Within HSE06@PBE, orthorhombic BaSiN₂ (Cmce, No. 64) is found to have a computed E_gap of 4.11 eV. As measured, BaSiN2 (Cmce) has a band gap of 4.1 eV (powder, diffuse reflectance).
a (112̄0)-oriented trigonal AlGaNP surface (P3m1, No. 156) (10.6 Å film) was studied in rSCAN (remark: doubtful: it includes the strain energy of another functional's geometry), where its surface formation energy equals 0.34 J/m².
The (11-20) surface of Ga2PAs (R3m) (3.9 Å film) was studied in r2SCAN, where its EA equals 3.65 eV.
Within PBE+D3(BJ), orthorhombic SnAg₃ is found to have an electronic DOS in a window of about ±0.2 eV centered on the Fermi energy of 0.290 states/eV per atom.